Computed values

* Ba₂InTe₅Y [P2₁, #4]: r2SCAN meta-GGA calculated maximum bandgap in the neighbourhood of the Fermi energy 1.113 eV, calculated E_LUMO − E_HOMO 1.113 eV; vs experiment: Ba2InTe5Y (Cmc21): band gap 1.36 eV (powder, diffuse reflectance)
* chalcopyrite cadmium germanium arsenide [I-42d, #122], (110) slab, 4.2 Å thick: DFT (PBE) calculated Eg^dir 1.026 eV; vs experiment: bulk CdGeAs2 (chalcopyrite, I-42d): band gap 0.53 eV (298 K)